Formula	Space group	Method	Remark	Mean atomic volume [A^3/atom]	experiment
zircon (ZrSiO$_{4}$)	-	RPBE	-	11.4	volume = 10.90 Å³/atom (diffraction)
monoclinic Ge$_{3}$MoSi$_{3}$W$_{2}$	C2	PBEsol	-	14.1	-
trigonal C$_{2}$Ge$_{2}$Pb$_{3}$Sn	P3m1	PET-OMAD-S (machine-learned potential)	-	23.8	-
orthorhombic B$_{2}$FeNi	Amm2	MACE-MPA-0 (machine-learned potential)	-	7.8	-
monoclinic CoFe$_{4}$	C2/m	PBEsol	doubtful	10.0	-
cubic ordered CdTe$_{0.25}$S$_{0.75}$	P$\bar{4}$3m	PBE	-	28.4	-
triclinic AlAs$_{2}$Ga$_{10}$InP$_{10}$	P1	GFN1-xTB (tight binding)	-	23.7	-
monoclinic GeO$_{6}$Si$_{2}$	C2	MACE-MPA-0 (machine-learned potential)	-	13.6	-
cubic ordered Nb$_{3}$Al$_{0.5}$Ga$_{0.5}$	Pm$\bar{3}$	LDA	-	16.6	-
rhombohedral ordered Al$_{1.5}$Ga$_{0.5}$O$_{3}$	R3	PBEsol	-	8.8	-
monoclinic AsIn$_{3}$NP	Cm	r2SCAN	-	22.6	-
orthorhombic ordered Mg$_{0.5}$Zn$_{0.5}$	Amm2	PBEsol	-	18.1	-
pyrite palladium diselenide	-	SevenNet-l3i5 (machine-learned potential)	-	20.5	PdSe2 (Pbca): volume = 21.20 Å³/atom (diffraction)
orthorhombic titanium oxybromide	Pmmn	r2SCAN+rVV10	-	17.9	volume = 18.77 Å³/atom (diffraction)
ZrRuSi	P-62m	PET-MAD-S 1.6 (machine-learned potential)	-	15.8	volume = 15.78 Å³/atom (diffraction)
zinc-blende ZnSe	-	PET-OMat-S+D3(BJ) (machine-learned potential)	-	22.7	volume = 22.76 Å³/atom (diffraction)
orthorhombic Ge$_{2}$NbTi	Cmmm	MACE-MPA-0 (machine-learned potential)	-	16.6	-
tetragonal Cd$_{4}$S$_{4}$TeZn	I$\bar{4}$m2	AM05	doubtful: the pseudopotential, basis or grid may have caused an error	26.1	-
monoclinic CdMg$_{2}$O$_{3}$	P2$_{1}$/m	PBEsol	-	10.6	-
tetragonal ordered Sn$_{0.75}$Si$_{0.25}$	P$\bar{4}$m2	PBE	-	32.1	-
B1 cerium monosulfide	-	MACE-MPA-0 (machine-learned potential)	-	23.1	volume = 24.11 Å³/atom (diffraction)
rhombohedral LiN$_{2}$NaO$_{6}$	R$\bar{3}$	PBEsol	-	10.8	-
tetragonal ordered MgS$_{0.5}$Se$_{0.5}$	P$\bar{4}$m2	PET-OMat-S+D3(BJ) (machine-learned potential)	-	24.0	-
ZnCd2Sb2P4	P-42m	PBE	-	26.0	-
alpha-Ti	P63/mmc	r2SCAN	-	17.3	volume = 17.64 Å³/atom (diffraction)
cubic ordered Al$_{0.75}$In$_{0.25}$	Pm$\bar{3}$m	revPBE	-	19.4	-
AlCo$_{2}$O$_{4}$ spinel	-	PBE	-	10.0	-
rhombohedral Cd$_{2}$MgO$_{6}$Zn$_{3}$	R3	r2SCAN+rVV10	-	13.0	-
BaAg2ZrO4	C2/m	MACE-MPA-0 (machine-learned potential)	-	18.9	-
zircon-type ScPO4	I41/amd	PBE	-	10.8	volume = 10.43 Å³/atom (diffraction)
monoclinic As$_{5}$In$_{6}$Sb	Cm	PET-OMAD-S (machine-learned potential)	-	29.3	-
Lu2S3	R-3c	MACE-MPA-0+D3(BJ) (machine-learned potential)	-	23.0	-